Calculated properties

compound  space group  case  method  volume [Å³/atom]  measured
alpha-Sn  -  -  PET-OMat-S (machine-learned potential)  36.8  volume 34.19 Å³/atom (diffraction)
ordered Hf0.25Ti0.75Si  Pmmm, no. 47  -  DFT (LDA)  14.5  -
ordered Ba0.5Sr0.5MoO3  P4/mmm, no. 123  -  DFT-PBEsol  12.7  -
ordered Sn1.5Ge1.5N4  R3, no. 146  -  DFT-PBEsol  13.0  -
Hf2ZrGeO8  P2/m  -0.5% biaxial strain in the (001) plane  MACE-MPA-0 (machine-learned potential)  12.1  -
Sr2CrReO6  Fm-3m  -  MACE-MPA-0 (machine-learned potential)  12.4  -
NbTiSi2  Cmmm, no. 65  -  WC  15.0  -
YAlGa2N4  I-4, no. 82  -  DFT-PBEsol  12.5  -